First-principles data

## As4Ge2HgMg in I-4
r2SCAN+rVV10 results
magnetic moment: 0.0 μB/atom

## Ga2Mn6Sn4Zr in P6/mmm
DFT (r2SCAN) results
magnetic moment: 1.6 μB/atom

## CoCuLa3(101) surface in P-1, non-spin-polarized
DFT (r2SCAN) results
surface energy: 0.7 J/m2

## B2CLu in Pbam
DFT (r2SCAN) results
shear modulus: 160 GPa
Young's modulus: 378 GPa

## rock-salt SrTe
hybrid DFT (HSE06) results
theoretical least direct gap: 3.26 eV
experiment: smallest direct gap = 3.6 eV (optical spectroscopy)

## NiTaO4 in I41md
DFT (r2SCAN) results
volume: 11 Å³/atom

## orthorhombic Nd2NiO4 in Cmce
r2SCAN+U results
remark: 4f moments left out
largest atomic moment: 1.61 μB
magnetisation: 0.00 T
lead of parallel spins over the best other order: -120 meV per magnetic atom
experiment: Nd2NiO4 (P42/ncm): ordered moment = 3.2 μB (for Nd, at 1.5 K, by neutron diffraction, on a polycrystal)

## Hf3O8Si(111) surface in P-43m
DFT (r2SCAN) results
surface energy: 1.5 J/m2

## α-Mg2O4Si
DFT (r2SCAN) results
density: 3.23 g/cm³
energy above competing phases: -28 meV/atom
cohesive energy: 5.86 eV/atom
experiment: density = 3.22 g/cm³ (forsterite, specific gravity)

## Cs2NaSb in Cmcm
r2SCAN+rVV10 results
volume: 47 Å³/atom

## GaSc(111) surface in Cmcm
DFT (r2SCAN) results
work function: 4.1 eV

## half-Heusler BiPdY
the relaxation of a second structure type (r2SCAN) results
theoretical change of the functional's gap to the ZrBeSi-type form: -0.18 eV
change of volume to the ZrBeSi-type form: -3.4 %

## DyNbO4 in I41/a
hybrid DFT (HSE06) results
remark: 4f levels left out
theoretical least direct gap: 5.63 eV
experiment: DyNbO4 (monoclinic fergusonite, C2/c): band gap = 4.9 eV (powder, 300 K, diffuse reflectance)

## AuS2Sc(01-12) surface in R-3m
DFT (r2SCAN) results
surface energy: 0.4 J/m2

## Bi2In2Sn in P-1
r2SCAN+rVV10 results
shear modulus: 14 GPa
Young's modulus: 37 GPa

## BaFe4Mn2O11(010) surface in Cc
r2SCAN+U results
ionization potential: 5.6 eV